InAl2NP2 (P3m1)
functional: r²SCAN
onset energy of strong light absorption (abs. coeff. 10/μm): 2.902 eV
reflectance R at λ = 589 nm: 25.16 %
index of refraction n for 589 nm light: 2.997
extinction coefficient κ (λ = 589 nm): 0.206
index of refraction n for 193 nm light: 1.834
extinction coefficient κ (λ = 193 nm): 2.448

trigonal Rb2Sn2AsBi (P3m1, No. 156)
functional: GGA-PBEsol
onset energy of strong light absorption (abs. coeff. 10/μm): 1.182 eV
reflectance R at λ = 589 nm: 41.54 %
index of refraction n for 589 nm light: 3.736
extinction coefficient κ (λ = 589 nm): 1.771
index of refraction n for 193 nm light: 0.844
extinction coefficient κ (λ = 193 nm): 1.647

hexagonal PdPtGe (P63mc, No. 186)
functional: OFR2
remark: doubtful: it includes the strain energy of another functional's geometry
heat of formation: -0.5 eV atom⁻¹

BSi2As (I-42d)
functional: HSE06
unit-cell parameter a: 5.071 angstrom
lattice constant c: 10.02 angstrom
theoretical density: 3.657 g/cm^3
mean nearest-neighbour distance: 2.112 angstrom
average distance d_avg from Si to the 2 nearest atoms: 2.021 angstrom

BaCaZrPbO6 (Cm), 1 + 1 superlattice
functional: GGA-PBEsol
volume per atom: 14 Å³ per atom

triclinic MgMnMo2O8 (P-1, No. 2), superlattice with 2/2 periodicity
functional: SCAN+rVV10
remark: not the ground state
largest single-site spin moment (m_max): 4.363 μB

Ca2AgMg (P21/m)
functional: HSE06
volume per atom: 30 Å³ per atom

monoclinic HfTiWAl2Ga (P2/m, No. 10), superlattice with 2/2 periodicity
functional: rMS-RPBEl
DOS near EF (about ±0.4 eV): 0.633 states/eV per atom

A15 V3Pt
functional: GGA-PBEsol
heat of formation: -0.5 eV atom⁻¹

MoWO6 (P3), 1 + 1 superlattice
functional: DD-r²SCANH
calculated electronic band gap: 3.9 eV

monoclinic USbAsO6 (Cm, No. 8), superlattice with 1/1 periodicity
functional: r²SCAN+D3(BJ)
remark: doubtful
electron band mass: 6.51 m_0

PbFCl-type NdSeF
functional: r²SCAN0
largest single-site spin moment (m_max): 2.734 μB

tetragonal Pd4AgAuSn2 (P4/nmm, No. 129), superlattice with 2/2 periodicity
functional: r²SCAN
DOS near EF (about ±0.4 eV): 0.383 states/eV per atom

tetragonal Ta2Ti2WRu3 (P4/mmm, No. 123), superlattice with 4/4 periodicity
functional: LDA
calculated electronic band gap: 0.0 eV

LiMgIr4Sn4 (P21/m), 2 + 2 superlattice
functional: GGA-PBEsol
volume per atom: 18 Å³ per atom

HfZrO4 (Pm), 3 + 3 superlattice
functional: HLE17
remark: doubtful
hole effective mass (harmonic mean over directions): 2.820 m_0

Pt2Rh2CuAl3 (Pmmm), 1 + 1 superlattice
functional: r²SCAN
average distance d_avg from Pt to the 8 nearest atoms: 2.611 angstrom

tetragonal La2Au8InAg (P-4m2, No. 115), superlattice with 1/1 periodicity
functional: r²SCAN
volume per atom: 21 Å³ per atom

tetragonal Sc2Ti2GaGe (P4mm, No. 99), superlattice with 1/1 periodicity
functional: rSCAN
heat of formation: -0.7 eV atom⁻¹

InAlSb2 (P63mc)
functional: r²SCAN
volume per atom: 30 Å³ per atom

orthorhombic TiPdSi (Pnma, No. 62)
functional: r²SCAN
volume per atom: 15 Å³ per atom

monoclinic Pd2NiPtSi2 (P21/m, No. 11), superlattice with 4/4 periodicity
functional: N12
remark: doubtful: the k-mesh, or the interpolation on it, may be too coarse
DOS near EF (about ±0.4 eV): 0.216 states/eV per atom

monoclinic Ba2SrMgS4 (P2/m, No. 10)
functional: BEEF-vdW
remark: doubtful: it includes the strain energy of another functional's geometry
heat of formation: -2.0 eV atom⁻¹

tetragonal CuCo2Sn (P4/mmm, No. 123)
functional: LDA
net spin moment: 0.3 μB per atom

hexagonal UAuSn (P63/mmc, No. 194)
functional: r²SCAN
DOS near EF (about ±0.4 eV): 0.884 states/eV per atom
spin polarization ratio near the Fermi energy: 35.55 %
largest single-site spin moment (m_max): 2.611 μB
measured: UAuSn (alloy, P63/mmc): ordered moment 1.1 μB (for U, neutron powder diffraction)

GaAlSeS, 2D slab
functional: r²SCAN+D3(BJ)
remark: doubtful
E_vac − E_CBM: 3.3 eV

tetragonal TaNbCo6 (P4/mmm, No. 123), superlattice with 1/1 periodicity
functional: r²SCAN
heat of formation: 0.0 eV atom⁻¹

hexagonal LuCuSi (P63/mmc, No. 194)
functional: rMS-RPBEl
DOS near EF (about ±0.4 eV): 0.386 states/eV per atom

B2 PtAl (Pm-3m, No. 221)
functional: HSE06
volume per atom: 14 Å³ per atom

cubic MnCo2Ge (Fm-3m, No. 225)
functional: GGA-PBEsol
volume per atom: 11 Å³ per atom

monoclinic MgSnSbAs (Cc, No. 9)
functional: PET-MAD-S 1.6+D3(BJ) (machine-learned potential)
volume per atom: 31 Å³ per atom

tetragonal MnCo2Ga4 (P4/mmm, No. 123)
functional: PET-OMat-S (machine-learned potential)
bulk modulus: 108 GPa